Calculated properties

HSE06 hybrid DFT run on GaCuAsCl (space group I2₁2₁2₁, No. 24) (remark: doubtful: the step to a band edge, which was taken from another method's bands, may not hold here) finished: computed band gap = 1.22 eV
HSE06 hybrid DFT run on BiPSTe₂ (space group R3m, No. 160) (remark: doubtful: the gap is so narrow that the bands may be crossed or inverted) finished: computed band gap = 0.05 eV
PBE0@PBE run on Rb2TeBr6 (space group Fm-3m), on the lattice of Rb2TeCl6 finished: computed band gap = 3.01 eV [measured: unstrained Rb2TeBr6 (Fm-3m): band gap 2.19 eV (experimental optical value tabulated in a review)]
HSE06@PBE run on moissanite-6H (silicon carbide), +3.6% shear strain between [11-20] and [0001] finished: computed band gap = 2.78 eV [measured: unstrained SiC (6H, P63mc): band gap 3.02 eV (0 K, indirect)]